{"compound": "Rb7Au3W2O8", "space_group": "P-3m1", "method": "r2SCAN+rVV10", "phonon energy ħω below which 90% of the lattice screening arises [meV]": 106}
{"compound": "GeTe", "space_group": "P63mc", "method": "r2SCAN", "formation enthalpy [eV atom⁻¹]": 0.04, "experimental value": "GeTe (R3m): formation enthalpy -49.6 kJ/mol, or -0.257 eV per atom (at 298 K)"}